DFT results

NaTiSi2O6 (C2/c)
functional: MACE-MPA-0 (machine-learned potential)
cell volume per atom: 11.4 Å³ per atom
experimental value: volume = 10.91 Å³/atom (diffraction)

hexagonal TaMo₂C₃ (P-6m2)
functional: DFT-PBE
cell volume per atom: 10.8 Å³ per atom

NbTi2Al6 (C222)
functional: DFT-r2SCAN
cell volume per atom: 16.7 Å³ per atom

RuCoSi4 (R-3m)
functional: DFT-PBEsol
cell volume per atom: 13.6 Å³ per atom